Simulation summary

SevenNet-l3i5 (machine-learned potential) run on zinc-blende indium(III) phosphide finished: cell volume per atom = 26.4 Å3/atom [experiment: volume = 25.27 Å³/atom (diffraction)]
DFT-PBEsol run on θ-CuGa2 [P4/mmm], -1.5% biaxial strain in the (001) plane (remark: without LO-TO splitting) finished: maximum zone-center phonon frequency (no LO-TO splitting) = 244 cm⁻¹
DFT-PBEsol run on scandium aluminate [R3c] finished: elastic stiffness coefficient c13 = 99.41 GPa, elastic stiffness coefficient c33 = 251.0 GPa, elastic stiffness coefficient c44 = 104.1 GPa, Poisson's ratio (Voigt–Reuss–Hill average) = 0.269, longitudinal wave velocity of the polycrystalline aggregate = 8.949 km s⁻¹, polycrystalline shear wave velocity = 5.029 km s⁻¹ [experiment: ScAlO3 (perovskite, Pnma): longitudinal speed of sound = 10.08 km/s (isotropic aggregate), transverse speed of sound = 5.72 km/s (isotropic aggregate value)]
DFT-PBEsol run on ScRuFe2O6 (scandium ruthenium iron oxide) [R3] finished: cell volume per atom = 10.4 Å3/atom
vdW-DF-cx run on greenockite (cadmium sulphide), under biaxial strain of +2% in the (10-10) plane finished: calculated Eg^dir = 1.078 eV [experiment: unstrained CdS (P63mc): band gap = 2.41 eV]
Stillinger-Weber (force field) run on Cd2Zn2S3Se [Cm] finished: lowest Γ-point phonon frequency excluding acoustic modes (imaginary reported as negative) = 88.60 cm⁻¹
DFT-r2SCAN run on intermetallic AgCu2In [F-43m] finished: cell volume per atom = 15.5 Å3/atom
DFT-r2SCAN run on Sb2SeTe2, sheet, +3% biaxial strain in its plane (remark: doubtful) finished: ionisation energy = 5.79 eV
DFT-PBEsol run on ZrWTe8 (zirconium tungsten telluride) [P422], under uniaxial strain of +2.4% in the [110] direction finished: calculated band gap Eg = 0.00 eV
DFT-PBE run on Pd [Fm-3m] finished: cell volume per atom = 15.5 Å3/atom [experiment: volume = 14.75 Å³/atom (diffraction)]
DFT-PBEsol run on TaMoCo6 [P4/mmm] finished: formation energy = -0.17 eV/atom
DFT-r2SCAN run on Ti2IrCu [P21/m] finished: near-Fermi-level density of states (DOS, window half-width ≈ 0.2 eV) = 0.884 states/eV per atom
DFT (LDA) run on Ba3NAs [Pm-3m], under uniaxial strain of -0.5% in the [111] direction finished: cell volume per atom = 30.0 Å3/atom
DFT-PBEsol run on rock-salt zirconium monosulfide [Fm-3m] finished: a = 5.161 Å, crystal density = 5.957 g/cm3, average distance from each atom to its closest neighbor = 2.581 Å [experiment: a = 5.25 Å (cF8)]
DFT-PBE run on Nb2CN [Pmmm] finished: longest C–X distance (X = first-shell neighbor) = 2.233 Å
PET-OMat-S (machine-learned potential) run on BaTe3 [P-421m] finished: cell volume per atom = 35.8 Å3/atom